Crystal & Symmetry & measured & Functional & Result \\
\hline
Cs2ReCl6 & No. 225 & - & MACE-MPA-0 (machine-learned potential) & bulk modulus 9 GPa \\
ordered Sn0.25Ge0.625Si0.125 & No. 160 & - & GGA-PBEsol & density of states within about 0.2 eV of the Fermi level 0.153 states/eV per atom \\
V3Te4 & No. 176 & V3Te4 (C2/m): volume 22.29 Å³/atom (diffraction) & GGA-PBE & volume 23.4 Å³/atom \\
KAuO5 & Ibam & - & HSE06@PBE & calculated band gap 3.04 eV \\